Computed values

Within MACE-MPA-0 (machine-learned potential), FeCo2PtN (space group P4/mmm) (under an applied pressure of 12 GPa) is found to have a volume of 10.3 Å³ per atom.

TaIrCu4 (space group F-43m) was studied in SCAN+rVV10, where its volume equals 12.2 Å³ per atom.

Within LDA, Cs3SbBr6 (space group Fm-3m) is found to have a volume of 43.1 Å³ per atom.

Mg4CdZnS6 (space group P2/m) (at 2 GPa) was studied in SevenNet-l3i5 (machine-learned potential), where its volume equals 17.8 Å³ per atom.

CrPd3 (space group I4/mmm) ((001)-plane biaxial strain: -2.4%) was studied in PBEsol, where its volume equals 13.8 Å³ per atom.

Ag3VTe4 (space group P-43m) was studied in HSE06, where its volume equals 34.3 Å³ per atom.

K2CuAgHf2Te6 (space group Amm2) was studied in SevenNet-0 (machine-learned potential), where its volume equals 30.8 Å³ per atom.

Ti2Pd5Cu (space group I4/mmm) was studied in MACE-MPA-0 (machine-learned potential), where its volume equals 14.8 Å³ per atom.

Within PBEsol, FeCo3Pd (space group P-1) (+0.5% uniaxial strain along [010]) is found to have a volume of 11.6 Å³ per atom.

WVSTe3 (space group P3m1) (ferromagnetic configuration) was studied in r2SCAN+rVV10, where its volume equals 23.8 Å³ per atom.

Measurements on unstrained Bi2WO6 (C2/m) find a volume of 14.40 Å³/atom (diffraction). Within PBEsol, Bi2WO6 (space group C2/m) (-1% biaxial strain in the (100) plane) is found to have a volume of 13.6 Å³ per atom.

ScPtNS (space group P4/mmm) was studied in LDA, where its volume equals 13.6 Å³ per atom.

Rb2TeBr2Cl2I2 (space group C2/m) (-4.5% [010] uniaxial strain) was studied in r2SCAN, where its volume equals 37.4 Å³ per atom.

Within LDA, YRu2BP (space group Cmcm) is found to have a volume of 14.5 Å³ per atom.

Cu2AlGaO4 (space group P-6m2) was studied in PBEsol, where its volume equals 10.4 Å³ per atom.

In the lab, LaCuSe2 (P21/c) shows a volume of 23.06 Å³/atom (diffraction). Within HSE06, LaCuSe2 (space group P63/mmc) is found to have a volume of 33.6 Å³ per atom.